First-principles data

Within PBE0@PBE, MgCaC2O6 (R-3) (on the lattice of CaCdC2O6) is found to have a theoretical band gap of 7.9 eV. VWS2Se2 (P3m1) (+1% biaxial strain in the (0001) plane) was studied in vdW-DF-cx, where its theoretical band gap equals 0.0 eV. TaRuBa2O6 (Fm-3m) was studied in WC, where its theoretical band gap equals 0.0 eV. beta-germanium nitride was studied in HSEsol, where its theoretical band gap equals 3.6 eV. Within DFT-PBE, LiLaHfTiO6 (F-43m) (at 2.5 GPa) is found to have a theoretical band gap of 2.4 eV. TiBi2HgO6 (P4mm) was studied in DFT-HSE06, where its theoretical band gap equals 3.0 eV. Within DFT (LDA), TiCdCu2S4 (I-42m) (-2.25% biaxial strain in the (110) plane) is found to have a theoretical band gap of 0.5 eV. A sheet of GeSe was studied in DFT-HSE06, where its theoretical band gap equals 1.3 eV. Within HSE06@PBE, ordered In0.5Ga0.5N (P6_3mc) (at 2 GPa) is found to have a theoretical band gap of 1.3 eV. In the lab, In0.5Ga0.5N (alloy, wurtzite, P63mc) shows a band gap of 1.75 eV (film, 295 K, optical absorption). ordered Ti0.5Hf0.5C (P6_3mc) was studied in DFT (LDA), where its theoretical band gap equals 0.5 eV. rhombohedral germanium telluride (at 1 GPa) was studied in LDA (VWN), where its theoretical band gap equals 0.5 eV. Experiment gives GeTe (R3m) at ambient pressure an optical gap of 0.8 eV (crystalline, approximate absorption edge, probably Burstein-shifted above the true gap). Within HSE06@PBE, ordered ZnS0.5Se0.5 (P3m1) (+2% uniaxial strain along [11-20]) is found to have a theoretical band gap of 2.3 eV. Within DFT-PBEsol, TaW3Si8 (Pmmm) (+2% biaxial strain in the (001) plane) is found to have a theoretical band gap of 0.0 eV. anatase hafnium oxide was studied in AM05, where its theoretical band gap equals 4.5 eV. Measurements on HfO2 (monoclinic, P21/c) find a band gap of 6.0 eV (approximate). A two-dimensional (2D) nanosheet of ordered GaTe0.5Se0.25S0.25 (+2% uniaxial strain along a shortest lattice vector, other dimensions held) was studied in HSE06@PBE, where its theoretical band gap equals 2.1 eV. B6N5As (R32) was studied in PBE0@PBE, where its theoretical band gap equals 3.1 eV.